First-principles data

According to r²SCAN+D4, Cl2 Cs1 F2 K1 [I4mm, No. 107] has a calculated widest gap near the Fermi level of 3.201 eV and a calculated gap between filled and empty levels of 3.201 eV.

At the DFT-HSE06 level, Be_Si in reidite (ZrSiO4) (site fraction 1/4) shows a calculated widest gap near the Fermi level of 3.603 eV, a calculated gap between filled and empty levels of 1.609 eV, a net spin moment of the cell of 2 μB and a largest spin moment on one atom of 0.677 μB. Experiment gives undoped ZrSiO4 (body-centred tetragonal, I41/amd) a band gap of 6.5 eV (approximate experimental value).

According to mBEEF, Y substituting for Yb in Yb2ZnS2Te2O14 [P-1] (1 in 4) (remark: doubtful; 4f levels left out) has a calculated widest gap near the Fermi level of 4.635 eV.

At the B1WC level, Hf_La in Ba2 La1 O6 Ru1 [P-1, No. 2] (site fraction 1/4) (remark: not the ground state) shows a calculated widest gap near the Fermi level of 1.113 eV, a calculated gap between filled and empty levels of 0.000 eV, a net spin moment of the cell of 11 μB and a largest spin moment on one atom of 2.014 μB.

At the DFT-r2SCAN level, F13 K1 Sb4 [I-4, No. 82] shows a calculated widest gap near the Fermi level of 5.290 eV and a calculated gap between filled and empty levels of 5.290 eV.

According to DFT-HSE06, wurtzite CdTe has a calculated widest gap near the Fermi level of 1.609 eV and a calculated gap between filled and empty levels of 1.609 eV. Measurements on CdTe (P63mc) find a band gap of 1.47 eV (film, UV-Vis absorption).

According to DFT-r2SCAN, In2 O8 Sn1 Te1 [Cmmm, No. 65] has a calculated widest gap near the Fermi level of 1.360 eV and a calculated gap between filled and empty levels of 1.360 eV.

According to DFT-HSE06, neutral V_P (site 2 of 4) in Al4 As1 In1 P4 [Imm2, No. 44] (30-site supercell) has a calculated widest gap near the Fermi level of 0.790 eV.